First-principles data

hybrid DFT (HSE06) predicts that AlInAsSb (space group No. 31) has a calculated band gap of 1.07 eV.

HISS gives nickel disulfide (space group No. 14) a calculated band gap of 2.10 eV. In the lab, NiS2 (Pa-3) shows a band gap of 0.27 eV.

DFT (PBEsol) predicts that Al₃ZnBa (100) (space group No. 119) (13.4 Å film) has a calculated band gap of 0.00 eV.

HISS predicts that Ga₃CoTi₂ (101̄0) (space group No. 194) (8.7 Å film) has a calculated band gap of 0.00 eV.

r2SCAN+SOC predicts that the (10-10) surface of Sc3PtZn3Si2 (space group P-62m) (11.3 Å film) has a calculated band gap of 0.00 eV.

DFT (PBEsol) predicts that Pt₂IrCo₃Ti₂ (space group No. 12) has a calculated band gap of 0.00 eV.

DFT (LDA) gives GaAlIn₄Zr₆ (space group No. 139) a calculated band gap of 0.00 eV.

N12 predicts that Sn₂SrTe₃ (010) (space group No. 12) (13.7 Å film) has a calculated band gap of 0.28 eV.

hybrid DFT (HSE06) gives Li4TaNbV2S8 (space group Imm2) a calculated band gap of 0.36 eV.

HISS predicts that Pd₅AgPt₂Mg₄ (space group No. 12) has a calculated band gap of 0.00 eV.

BLYP predicts that NiHf₂C (001) (space group No. 63) (5.1 Å film) has a calculated band gap of 0.00 eV.

hybrid DFT (HSE06) gives Ti₆GeSi₂ (space group No. 189) a calculated band gap of 0.00 eV.

HISS predicts that ScAsTe (space group Pnma) has a calculated band gap of 0.67 eV.

hybrid DFT (HSE06) predicts that Ca₂CdSbBi (100) (space group No. 36) (4.7 Å film) has a calculated band gap of 1.14 eV.

hybrid DFT (HSE06) gives tantalum hemicarbide (101̄0) (space group No. 162) (7.8 Å film) a calculated band gap of 0.00 eV. In experiments on bulk Ta2C (hexagonal), the band gap is 0 eV (metallic, no gap).

hybrid DFT (HSE06) predicts that a thin film exposing the (112̄0) face of ordered InP₀.₇₅Sb₀.₂₅ (about 11 Å thick ({110} on the underlying cubic axes), with As for the outermost Sb) has a calculated band gap of 1.32 eV.

DFT (r2SCAN) predicts that SnAg₂RaS₄ (010) (space group No. 23) (10.8 Å film) has a calculated band gap of 1.64 eV.

HSE06+D3(BJ) gives a two-dimensional (2D) nanosheet of ordered HfS₁.₂Se₀.₈ (space group No. 12) (2 layers) a calculated band gap of 1.61 eV. Experimentally, bulk HfS1.2Se0.8 (alloy, CdI2-type layered hexagonal, P-3m1) has a band gap of 1.66 eV (300 K, optical absorption).

DFT (r2SCAN) predicts that Mn₂TiS₆ (space group No. 12) has a calculated band gap of 0.17 eV.

HSE12 predicts that K4ZnSb2 (space group R-3m) has a calculated band gap of 1.65 eV.

rMS-RPBEl gives Pb₃S₂Te (space group No. 12) a calculated band gap of 0.37 eV.

HSE12 gives Au₂RhSc (100) (space group No. 139) (9.7 Å film) a calculated band gap of 0.00 eV.

BEEF-vdW gives Sn₃La₆O₂ (101) (space group No. 139) (9.5 Å film) a calculated band gap of 0.00 eV.

hybrid DFT (HSE06) gives a (010)-oriented surface of rhodium sesquioxide(II) (10.3 Å film) a calculated band gap of 0.69 eV. When bulk Rh2O3 (corundum, R-3c) is measured, the optical gap is 1.22 eV (298 K, indirect, reflectance).

hybrid DFT (HSE06) gives a thin film exposing the (100) face of ScY₄Sb₅ (about 14 Å thick ({310} on the underlying cubic axes), with Lu for the outermost Y) a calculated band gap of 0.00 eV.

r2SCANh predicts that orthorhombic bismuth(III) selenide has a calculated band gap of 1.65 eV. Measurements on Bi2Se3 (tetradymite, R-3m) find a band gap of 0.27 eV (298 K).

hybrid DFT (HSE06) predicts that ordered LaP₀.₂As₀.₈ (space group No. 71) (remark: doubtful: the gap is so narrow that the bands may be crossed or inverted) has a calculated band gap of 0.04 eV.

hybrid DFT (HSE06) gives the (001) surface of MgCdO2 (space group Pmmn) (12.8 Å film) a calculated band gap of 1.68 eV.

DFT (PBEsol) predicts that BiLa₄As₂Te (space group No. 10) has a calculated band gap of 0.00 eV.

hybrid DFT (HSE06) gives ζ-V₄C₃ (112̄0) (4.3 Å film) a calculated band gap of 0.00 eV.

optB86b-vdW predicts that BeAs₂ (001) (space group No. 14) (11.0 Å film) has a calculated band gap of 0.36 eV.

HSEsol predicts that Sn₂CaS₃ (110) (space group No. 139) (8.6 Å film) has a calculated band gap of 1.10 eV.